First-principles data

According to EAM (force field), TaW7 in Pm-3, No. 200 has a GH of 136.1 GPa, a VRH-averaged elastic modulus E of 350.9 GPa, a single-crystal elastic constant C11 of 529.0 GPa, a single-crystal elastic constant C12 of 152.4 GPa, a single-crystal elastic constant C44 of 109.2 GPa and a ν_VRH of 0.290.
At the PET-OMAD-S (machine-learned potential) level, O3-NaRhO2 in R-3m shows a GH of 67.67 GPa, a VRH-averaged elastic modulus E of 171.8 GPa, a single-crystal elastic constant C11 of 270.6 GPa, a single-crystal elastic constant C12 of 97.93 GPa, a single-crystal elastic constant C13 of 70.71 GPa and a single-crystal elastic constant C33 of 152.0 GPa.
At the PET-OMAD-S (machine-learned potential) level, ScYB4 in Pmmm, No. 47 shows a GH of 157.5 GPa, a VRH-averaged elastic modulus E of 358.5 GPa, a highest phonon frequency at q = 0 for the cell used in the calculation of 768.1 cm-1, a ν_VRH of 0.138, a polycrystalline longitudinal elastic wave velocity vl of 9.120 km s⁻¹ and a speed of sound (shear waves, polycrystal) of 5.909 km s⁻¹.
According to PET-OMAD-S (machine-learned potential), rock-salt LiF (at 5 gigapascals) has a GH of 60.90 GPa, a VRH-averaged elastic modulus E of 148.1 GPa, a single-crystal elastic constant C11 of 166.3 GPa, a single-crystal elastic constant C12 of 47.34 GPa, a single-crystal elastic constant C44 of 61.87 GPa and a ν_VRH of 0.216. Experiment gives LiF (Fm-3m) at ambient pressure a Young's modulus of 91 GPa, a C11 of 119 GPa (single crystal, 298 K) and a Poisson's ratio of 0.225. Experiment gives LiF (NaCl structure, Fm-3m) at ambient pressure a shear modulus of 48.82 GPa (polycrystal, 298 K, Voigt-Reuss-Hill average of single-crystal constants, from single-crystal elastic constants). Experiment gives LiF (cubic, Fm-3m) at ambient pressure a C12 of 42 GPa (single crystal, 298 K) and a C44 of 63.5 GPa (single crystal, 298 K).
At the DFT (PBEsol) level, MgAgAs-type PtLuSb shows a GH of 55.02 GPa, a VRH-averaged elastic modulus E of 142.5 GPa, a single-crystal elastic constant C11 of 181.6 GPa, a single-crystal elastic constant C12 of 83.00 GPa, a single-crystal elastic constant C44 of 59.20 GPa and a ν_VRH of 0.295.
At the PET-OMAD-S (machine-learned potential) level, smithsonite (ZnCO3) in R-3c, No. 167 shows a GH of 58.07 GPa, a VRH-averaged elastic modulus E of 151.1 GPa, a single-crystal elastic constant C11 of 257.5 GPa, a single-crystal elastic constant C12 of 106.8 GPa, a single-crystal elastic constant C13 of 72.72 GPa and a single-crystal elastic constant C33 of 163.0 GPa.
At the rev-vdW-DF2 level, SiC in P-6m2, No. 187 shows a GH of 61.51 GPa, a VRH-averaged elastic modulus E of 151.5 GPa, a single-crystal elastic constant C11 of 518.1 GPa, a single-crystal elastic constant C12 of 171.0 GPa and a single-crystal elastic constant C13 of 3.73 GPa. As measured, SiC (phase not stated) has a shear modulus of 168 GPa (298 K). As measured, SiC (α, P63mc) has a Young's modulus of 480 GPa (ceramic, hot-pressed).
At the DFT (PBEsol) level, HfSiC2 in P3m1 (-2.4% uniaxial strain along [1-100]) shows a GH of 57.52 GPa, a VRH-averaged elastic modulus E of 155.7 GPa, an E_strained − E_unstrained of 5.156 meV atom⁻¹, a σ_uniaxial (tensile > 0) of -5.075 GPa and a ν_VRH of 0.353.
According to DFT (PBEsol), Pb2TeS in P4/mmm, No. 123 has a GH of 28.58 GPa, a VRH-averaged elastic modulus E of 72.38 GPa, a highest phonon frequency at q = 0 for the cell used in the calculation of 113.7 cm-1, a ν_VRH of 0.267, a polycrystalline longitudinal elastic wave velocity vl of 3.346 km s⁻¹ and a speed of sound (shear waves, polycrystal) of 1.888 km s⁻¹.
According to PET-OMAD-S (machine-learned potential), TaAs2 in C2/m, No. 12 has a GH of 84.31 GPa, a VRH-averaged elastic modulus E of 209.2 GPa, a ν_VRH of 0.241, a polycrystalline longitudinal elastic wave velocity vl of 4.888 km s⁻¹, a speed of sound (shear waves, polycrystal) of 2.856 km s⁻¹ and an elastic Debye temperature θD of 361.7 K.
According to PET-OMAD-S (machine-learned potential), NaCl-type NaI (at 0.5 gigapascals) has a GH of 9.58 GPa, a VRH-averaged elastic modulus E of 24.53 GPa, a single-crystal elastic constant C11 of 40.25 GPa, a single-crystal elastic constant C12 of 7.82 GPa, a single-crystal elastic constant C44 of 6.63 GPa and a ν_VRH of 0.281. Experimentally, NaI (Fm-3m) at ambient pressure has a shear modulus of 8.4 GPa, a Young's modulus of 22 GPa and a C12 of 8.8 GPa (295 K). Experimentally, NaI (NaCl type, Fm-3m) at ambient pressure has a C11 of 30.3 GPa (single crystal, 298 K). Experimentally, NaI (rock salt, Fm-3m) at ambient pressure has a Poisson's ratio of 0.261 (single crystal, 300 K, Hill average of single-crystal constants, resonance). Experimentally, NaI (rocksalt, Fm-3m) at ambient pressure has a C44 of 7.36 GPa.
At the DFT (PBEsol) level, α-alane (AlH3) (at 4.5 gigapascals) shows a GH of 57.10 GPa, a VRH-averaged elastic modulus E of 129.7 GPa, a single-crystal elastic constant C11 of 123.1 GPa, a single-crystal elastic constant C12 of 7.43 GPa and a single-crystal elastic constant C13 of 32.92 GPa.
At the DFT (PBEsol) level, Si2GeSn in P-4m2, No. 115 shows a GH of 45.62 GPa, a VRH-averaged elastic modulus E of 112.3 GPa, a single-crystal elastic constant C11 of 136.4 GPa, a single-crystal elastic constant C12 of 23.86 GPa, a single-crystal elastic constant C13 of 47.50 GPa and a single-crystal elastic constant C33 of 115.8 GPa.
At the PET-OMAD-S (machine-learned potential) level, inverse perovskite PbBa3O shows a GH of 23.95 GPa, a VRH-averaged elastic modulus E of 59.40 GPa, a single-crystal elastic constant C11 of 67.19 GPa, a single-crystal elastic constant C12 of 23.62 GPa, a single-crystal elastic constant C44 of 25.50 GPa and a ν_VRH of 0.240.
At the PET-OMAD-S (machine-learned potential) level, wurtzite AlN in P63mc (at 5 GPa) shows a GH of 119.4 GPa, a VRH-averaged elastic modulus E of 302.6 GPa, a single-crystal elastic constant C11 of 399.2 GPa, a single-crystal elastic constant C12 of 153.7 GPa, a single-crystal elastic constant C13 of 115.8 GPa and a single-crystal elastic constant C33 of 383.4 GPa. Measurements on AlN (P63mc) at ambient pressure find a shear modulus of 131 GPa (ceramic, average over several tests, plate impact tests), a Young's modulus of 310 GPa (ceramic, 99.8% purity) and a C13 of 99 GPa. Measurements on AlN (wurtzite, P63mc) at ambient pressure find a C11 of 390 GPa, a C12 of 149 GPa (298 K) and a C33 of 395 GPa.
At the PET-OMAD-S (machine-learned potential) level, strontiofluorite (SrF2) shows a GH of 35.47 GPa, a VRH-averaged elastic modulus E of 91.75 GPa, a single-crystal elastic constant C11 of 127.7 GPa, a single-crystal elastic constant C12 of 47.17 GPa, a single-crystal elastic constant C44 of 32.60 GPa and a ν_VRH of 0.293. Measurements on SrF2 (Fm-3m) find a shear modulus of 35 GPa (cubic, 293 K, polycrystal average from single-crystal data), a Young's modulus of 88 GPa (298 K), a C11 of 125 GPa (single crystal, 298 K, adiabatic), a C12 of 43.1 GPa (CaF2 type, single crystal, 298 K), a C44 of 30.4 GPa (single crystal) and a Poisson's ratio of 0.29 (cubic, 293 K, polycrystal average from single-crystal data).
According to MACE-MPA-0 (machine-learned potential), VNbCS in R3m has a GH of 66.73 GPa, a VRH-averaged elastic modulus E of 171.8 GPa, a single-crystal elastic constant C11 of 237.2 GPa, a single-crystal elastic constant C12 of 61.15 GPa, a single-crystal elastic constant C13 of 95.70 GPa and a single-crystal elastic constant C33 of 233.9 GPa.
According to PET-OMAD-S (machine-learned potential), hcp Ag has a GH of 40.88 GPa, a VRH-averaged elastic modulus E of 109.6 GPa, a single-crystal elastic constant C11 of 174.0 GPa, a single-crystal elastic constant C12 of 89.49 GPa, a single-crystal elastic constant C13 of 80.68 GPa and a single-crystal elastic constant C33 of 183.2 GPa. As measured, Ag (Fm-3m) has a shear modulus of 29 GPa (polycrystal, cast block, average over directions, torsion). As measured, Ag (fcc, Fm-3m) has a Young's modulus of 76 GPa.
At the DFT (PBEsol) level, BaGaSnH in P3m1 shows a GH of 32.50 GPa, a VRH-averaged elastic modulus E of 77.60 GPa, a single-crystal elastic constant C11 of 109.7 GPa, a single-crystal elastic constant C12 of 22.66 GPa and a single-crystal elastic constant C13 of 23.07 GPa.
According to PET-OMAD-S (machine-learned potential), MgCd3Te4 in P-43m has a GH of 12.09 GPa, a VRH-averaged elastic modulus E of 32.83 GPa, a highest phonon frequency at q = 0 for the cell used in the calculation of 241.3 cm-1, a mixing energy relative to CdTe and MgTe in the F-43m structure of 3.177 meV atom⁻¹, a ν_VRH of 0.358 and a polycrystalline longitudinal elastic wave velocity vl of 3.203 km s⁻¹.
At the PET-OMAD-S (machine-learned potential) level, scheelite-type BaWO4 in I41/a shows a GH of 24.49 GPa, a VRH-averaged elastic modulus E of 64.72 GPa, a single-crystal elastic constant C11 of 93.95 GPa, a single-crystal elastic constant C12 of 56.58 GPa, a single-crystal elastic constant C13 of 41.57 GPa and a single-crystal elastic constant C33 of 81.07 GPa.
At the PET-OMAD-S (machine-learned potential) level, Na4Br3Cl in Pm-3m, No. 221 shows a GH of 12.85 GPa, a VRH-averaged elastic modulus E of 32.23 GPa, a highest phonon frequency at q = 0 for the cell used in the calculation of 161.3 cm-1, a mixing energy relative to NaCl and NaBr in the Fm-3m structure of 7.926 meV atom⁻¹, a ν_VRH of 0.254 and a polycrystalline longitudinal elastic wave velocity vl of 3.587 km s⁻¹.
According to DFT (PBEsol), AlInP2 in P-4m2 has a GH of 38.20 GPa, a VRH-averaged elastic modulus E of 98.28 GPa, a highest phonon frequency at q = 0 for the cell used in the calculation of 412.3 cm-1, a mixing energy relative to InP and AlP in the F-43m structure of 10.75 meV atom⁻¹, a ν_VRH of 0.286 and a polycrystalline longitudinal elastic wave velocity vl of 5.860 km s⁻¹.
At the PET-OMat-S (machine-learned potential) level, InAg2Au in P-6m2, No. 187 shows a GH of 15.31 GPa, a VRH-averaged elastic modulus E of 42.96 GPa, a single-crystal elastic constant C11 of 79.67 GPa, a single-crystal elastic constant C12 of 61.91 GPa, a single-crystal elastic constant C13 of 76.81 GPa and a single-crystal elastic constant C33 of 115.5 GPa.
According to DFT (PBE), cubic BN has a GH of 381.6 GPa, a VRH-averaged elastic modulus E of 852.8 GPa, a single-crystal elastic constant C11 of 779.5 GPa, a single-crystal elastic constant C12 of 167.5 GPa and a single-crystal elastic constant C44 of 442.2 GPa. In experiments on it, the shear modulus is 405 GPa (cubic (c-BN)), the Young's modulus is 862 GPa (cubic, 298 K), the C11 is 820 GPa, the C12 is 190 GPa (cubic (c-BN)) and the C44 is 480 GPa.
At the PET-MAD-S 1.6 (machine-learned potential) level, Nb2PbO6 in P-31m, No. 162 shows a GH of 41.46 GPa, a VRH-averaged elastic modulus E of 109.3 GPa, a single-crystal elastic constant C11 of 230.5 GPa, a single-crystal elastic constant C12 of 127.2 GPa, a single-crystal elastic constant C13 of 56.89 GPa and a single-crystal elastic constant C33 of 94.49 GPa. When Nb2PbO6 (Amm2) is measured, the Young's modulus is 47 GPa (piezoelectric ceramic).
At the DFT (PBEsol) level, zinc-blende CdTe shows a GH of 14.09 GPa, a VRH-averaged elastic modulus E of 37.99 GPa, a single-crystal elastic constant C11 of 53.10 GPa, a single-crystal elastic constant C12 of 36.03 GPa and a single-crystal elastic constant C44 of 19.71 GPa. Experiment gives it a shear modulus of 14.2 GPa, a Young's modulus of 36.5 GPa (polycrystal, 298 K, hot-pressed), a C11 of 53.5 GPa (300 K), a C12 of 36.81 GPa (zincblende, 298 K) and a C44 of 20.18 GPa (293 K).
At the DFT (PBEsol) level, rock-salt RbF in Fm-3m, No. 225 shows a GH of 14.64 GPa, a VRH-averaged elastic modulus E of 37.69 GPa, a single-crystal elastic constant C11 of 61.28 GPa, a single-crystal elastic constant C12 of 13.61 GPa, a single-crystal elastic constant C44 of 10.45 GPa and a highest phonon frequency at q = 0 for the cell used in the calculation of 170.7 cm-1. Measurements on it find a shear modulus of 12.84 GPa (rock salt, 295 K, Hill average of single-crystal constants, ultrasonic pulse), a Young's modulus of 33.35 GPa (NaCl structure, polycrystal, 298 K, Voigt-Reuss-Hill average of single-crystal constants, from single-crystal elastic constants), a C11 of 55.25 GPa (NaCl structure, single crystal, 298 K, adiabatic, ultrasonic), a C12 of 14 GPa (NaCl type, single crystal, 298 K) and a C44 of 9.25 GPa (300 K).
According to DFT (PBEsol), chalcopyrite-type NaPN2 has a GH of 85.24 GPa, a VRH-averaged elastic modulus E of 211.0 GPa, a single-crystal elastic constant C11 of 290.8 GPa, a single-crystal elastic constant C12 of 41.45 GPa and a single-crystal elastic constant C13 of 99.77 GPa.
At the DFT (PBEsol) level, BaCuAs in P-6m2, No. 187 shows a GH of 37.04 GPa, a VRH-averaged elastic modulus E of 91.92 GPa, a single-crystal elastic constant C11 of 122.5 GPa, a single-crystal elastic constant C12 of 39.37 GPa, a single-crystal elastic constant C13 of 28.62 GPa and a single-crystal elastic constant C33 of 98.60 GPa.
At the PET-OMAD-S (machine-learned potential) level, InN in F-43m, No. 216 shows a GH of 51.63 GPa, a VRH-averaged elastic modulus E of 136.8 GPa, a single-crystal elastic constant C11 of 169.7 GPa, a single-crystal elastic constant C12 of 110.9 GPa, a single-crystal elastic constant C44 of 75.23 GPa and a highest phonon frequency at q = 0 for the cell used in the calculation of 556.8 cm-1.
According to DFT (PBEsol), dolomite MgCaC2O6 in R-3, No. 148 has a GH of 45.89 GPa, a VRH-averaged elastic modulus E of 118.8 GPa, a single-crystal elastic constant C11 of 205.9 GPa, a single-crystal elastic constant C12 of 71.41 GPa and a single-crystal elastic constant C13 of 61.75 GPa. In the lab, it shows a shear modulus of 45.72 GPa (trigonal, 298 K, Hill average of single-crystal stiffnesses, ultrasonic pulse), a Young's modulus of 116.6 GPa (dolomite), a C11 of 205 GPa (ultrasonic), a C12 of 68.5 GPa (Brillouin scattering) and a C13 of 57.4 GPa (ultrasonic).